{"formula": "NiCuAl2", "sg": "Imm2", "xc": "PBEsol", "cell volume per atom [Å^3/atom]": 13}
{"formula": "CdFe2O4", "sg": "Imma", "xc": "HSE06", "cell volume per atom [Å^3/atom]": 12}
{"formula": "Zr5Se4", "sg": "I4/m", "case": "-1% uniaxial strain along [110]", "xc": "PBEsol", "cell volume per atom [Å^3/atom]": 21}
{"formula": "CaAuAs", "sg": "P-62m", "xc": "mBEEF", "cell volume per atom [Å^3/atom]": 21}
{"formula": "body-centered cubic Au", "xc": "r2SCAN", "remark": "doubtful", "cell volume per atom [Å^3/atom]": 18, "lab value": "Au (Fm-3m): volume = 16.88 Å³/atom (293 K, diffraction)"}
{"formula": "MgCd2ZnTe4", "sg": "Pmm2", "xc": "vdW-DF3-opt2", "cell volume per atom [Å^3/atom]": 33}
{"formula": "Y2CoMnO6", "sg": "R-3", "xc": "PET-OMat-S (machine-learned potential)", "cell volume per atom [Å^3/atom]": 11}
{"formula": "Cu6Sn2BiSb", "sg": "P-6m2", "xc": "r2SCAN", "cell volume per atom [Å^3/atom]": 18}
{"formula": "RuIrNi2Al4", "sg": "Pmm2", "xc": "r2SCAN", "cell volume per atom [Å^3/atom]": 13}
{"formula": "RaPtCl6", "sg": "R-3m", "case": "-0.75% biaxial strain in the (0001) plane", "xc": "PET-MAD-S 1.6 (machine-learned potential)", "cell volume per atom [Å^3/atom]": 27}
{"formula": "CsK4LiBi2", "sg": "P3m1", "xc": "PBEsol", "cell volume per atom [Å^3/atom]": 43}
{"formula": "W3Zn3O8", "sg": "R-3m", "xc": "r2SCAN", "cell volume per atom [Å^3/atom]": 11}
{"formula": "Sr10N4SeS3", "sg": "P1", "case": "-3% biaxial strain in the (010) plane", "xc": "r2SCAN", "cell volume per atom [Å^3/atom]": 24}
{"formula": "Na4CdAs2", "sg": "R-3m", "case": "biaxially strained by +1.2% in the (0001) plane", "xc": "r2SCAN", "cell volume per atom [Å^3/atom]": 29}
{"formula": "Sr2GeO2Te2", "sg": "C2/m", "case": "under 1.5 GPa pressure", "xc": "PET-OMAD-S (machine-learned potential)", "cell volume per atom [Å^3/atom]": 22}
{"formula": "CdSnMg2Te4", "sg": "I-4", "xc": "PBEsol", "cell volume per atom [Å^3/atom]": 36}
{"formula": "Hf3Ni4", "sg": "I4/mmm", "xc": "PBEsol", "cell volume per atom [Å^3/atom]": 15}
{"formula": "LaLuAg2O6", "sg": "R32", "xc": "BEEF-vdW", "cell volume per atom [Å^3/atom]": 14}
{"formula": "RbAgC2", "sg": "P4/mmm", "xc": "CAM-B3LYP", "cell volume per atom [Å^3/atom]": 28}
{"formula": "Cs6O2ClBr", "sg": "Cmmm", "xc": "PBEsol", "cell volume per atom [Å^3/atom]": 36}
{"formula": "InCoS2", "sg": "P63/mmc", "xc": "LDA", "cell volume per atom [Å^3/atom]": 18}
{"formula": "ZnY2GeN4", "sg": "I-42m", "xc": "r2SCAN", "cell volume per atom [Å^3/atom]": 15}
{"formula": "V3Ru2Fe", "sg": "P4/mmm", "case": "under 12 GPa pressure", "xc": "PBEsol", "cell volume per atom [Å^3/atom]": 12}
{"formula": "C23H11F5O2S2", "sg": "P-1", "case": "under 1.5 GPa pressure", "xc": "PET-OMat-S+D3(BJ) (machine-learned potential)", "cell volume per atom [Å^3/atom]": 10, "lab value": "C23H11F5O2S2 (P-1) at ambient pressure: volume = 11.21 Å³/atom (293 K, diffraction)"}